Simulation summary

1. triclinic ordered AgMg₀.₅Hg₀.₅AsS₃ in P1, triclinic: GGA-PBEsol calculated band gap 1.24 eV
2. monoclinic WGePbO₆ in P2, monoclinic: LAK calculated band gap 3.84 eV
3. trigonal ordered Hf₀.₅Zr₀.₅SSe in P3m1, trigonal, +2.4% biaxial (0001) strain at constant perpendicular cell length: PBE+D3(BJ) calculated band gap 0.62 eV
4. tetragonal ordered AlAs₀.₅Sb₀.₅ in P4̄m2, tetragonal, uniaxial [100] strain of -3%: GW (G0W0 from PBEsol) calculated band gap 1.08 eV
5. rhombohedral Ru₄Co₃ in R3, rhombohedral, 10 GPa: GGA-PBE calculated band gap 0.00 eV
6. orthorhombic Ti₂NbGe₆ in C222, orthorhombic: GGA-PBEsol calculated band gap 0.00 eV
7. thortveitite-type magnesium diarsenate, -3% isotropic strain within the (010) plane: PBE0@PBE calculated band gap 5.95 eV
8. antiperovskite Ti₃InN, +2.25% uniaxial deformation along [110], cell otherwise fixed: vdW-DF-cx calculated band gap 0.00 eV
9. monoclinic GeCO₄ in C2, monoclinic, 7.5 GPa: GGA-PBE calculated band gap 3.13 eV
10. orthorhombic calcium difluoride: r²SCAN calculated band gap 8.67 eV; vs observed: CaF2 (Fm-3m): band gap 11.8 eV (indirect)
11. orthorhombic Mg₂ZnO₃ in Immm, orthorhombic, -2% isotropic strain within the (010) plane: PBE+D3 calculated band gap 2.89 eV
12. tetragonal barium metatitanate, +0.75% isotropic strain within the (001) plane: rSCAN calculated band gap 2.25 eV; vs observed: unstrained BaTiO3 (tetragonal, P4mm): band gap 3.2 eV
13. CdSeO4 in Cmcm, +0.75% uniaxial strain along [100]: r²SCAN calculated band gap 2.66 eV
14. rhombohedral PbFe₂HfO₆ in R3, rhombohedral: HSE03 calculated band gap 2.50 eV
15. orthorhombic strontium titanium trioxide in Amm2, orthorhombic, -2% isotropic strain within the (010) plane: HSEsol calculated band gap 3.42 eV; vs observed: unstrained SrTiO3 (Pm-3m): band gap 3.2 eV (powder, photoelectrochemical photocurrent spectrum)
16. orthorhombic ordered PdGe₀.₅Si₀.₅ in Pmc2₁, orthorhombic: GGA-PBEsol calculated band gap 0.00 eV